Calculated properties

1. CuVP2Se6 (P1): HSE06 calculated least direct gap 1.59 eV
2. SnMnCe (No. 12): r2SCAN volume 21.3 Å³/atom
3. InNaS₂ (No. 33): r2SCAN bulk modulus 34 GPa
4. thallium(I) arsenate (No. 173): an optimally tuned hybrid (PBE-based, with a spin-orbit correction) calculated excess of the least direct gap over the band gap, by the optimally tuned hybrid 0.21 eV
5. GaHgLa (No. 187): r2SCAN net magnetic moment 0.00 μB/atom
6. HgAg₂GeSe₂S₂ (No. 5), gap: HSE06, wavelength: 589, thickness: 500: HSE06 (with r2SCAN's spin-orbit coupling added) calculated band gap with spin-orbit coupling 1.06 eV, calculated excess of the least direct gap over the band gap with spin-orbit coupling 0.00 eV
7. KPtGe2 (Cmcm), (110) surface: r2SCAN surface energy 0.38 J/m2
8. W₄CuLa₂NaO₁₆ (No. 1): HSE06 volume 13.7 Å³/atom
9. Ta3S4 (P63/m): r2SCAN bulk modulus 103 GPa
10. YLa₄Te₇ (No. 8), (001) surface plane: RPBE adsorption energy of H by RPBE -0.17 eV, adsorption energy of OH by RPBE -1.52 eV, adsorption energy of H less that of OH by RPBE 1.36 eV
11. GaPtY₂ (No. 11): r2SCAN volume 22.9 Å³/atom
12. Ga₂Co₁₅Ce₂ (No. 166): r2SCAN bulk modulus 156 GPa
13. Sr3CaO4 (Pm-3m): r2SCAN0 net magnetic moment 0.00 μB/atom
14. ordered Hg₀.₈Cd₀.₂S (No. 156), (101̄0) surface plane: r2SCAN+rVV10 surface energy 0.37 J/m2
15. Sc₄Ge₃ (No. 220), (100) surface plane: r2SCAN adsorption energy of whole CH4 in r2SCAN -0.41 eV
16. LiSiBO₄ (No. 82): r2SCAN+rVV10 formation energy -2.80 eV/atom
17. ZrGeTe₃ (No. 62): r2SCAN shear modulus 10 GPa, Young's modulus 25 GPa
18. hexagonal Rb3Bi (P63/mmc): optB86b-vdW net magnetic moment 0.00 μB/atom
19. β-zirconium nitride chloride: r2SCAN+D4 bulk modulus 48 GPa
20. yttrium metaphosphate (No. 9): r2SCAN+U, at the ground state's structure estimated depth of Ce³⁺'s 5d level below the conduction band 1.11 eV
21. Ta₁₅PdAg₁₆O₄₈ (No. 148): r2SCAN density 9.17 g/cm³, energy above competing phases 22 meV/atom, cohesive energy 5.92 eV/atom, states at Fermi level 0.31 per eV per atom
22. ZnK₂Se₂ (No. 72): r2SCAN+rVV10 density 3.49 g/cm³, energy above competing phases -46 meV/atom, cohesive energy 3.01 eV/atom
23. LaNbP₂O₁₂S (No. 9): r2SCAN+rVV10 bulk modulus 60 GPa
24. ytterbium manganite (No. 62): HSE06 calculated least direct gap 0.32 eV; vs experiment: YbMnO3 (P63cm): optical gap 1.35 eV (powder, absorption edge)
25. calcium pyrosulfate (No. 14), (121̄) surface plane: r2SCAN surface energy 0.28 J/m2
26. Zr₃SrO (No. 63): r2SCAN shear modulus 33 GPa, Young's modulus 85 GPa
27. CaPd2AsP (I4/mmm): r2SCAN calculated band gap 0.00 eV
28. zinc-blende boron phosphide, rhodium substituting for boron: the study of a defect (r2SCAN, against HSE06's band edges) defect's formation energy in mid-gap, under the growth that favours it 3.24 eV
29. AuTlBr₄ (No. 15), (310) surface plane: r2SCAN+rVV10 (remark: may be polar) surface energy 0.27 J/m2
30. BeMg₃Se₄ (No. 121): HSE06 calculated least direct gap 3.79 eV, calculated band gap with spin-orbit coupling 3.65 eV
31. TiFe₃Na₃O₈ (No. 10), start: r²SCAN: spin-polarised G₀W₀@r2SCAN margin from the conduction edge up to the lowest empty d level by G0W0 from r2SCAN 0.00 eV
32. PbTiB₂O₆ (No. 148): r2SCAN net magnetic moment 0.00 μB/atom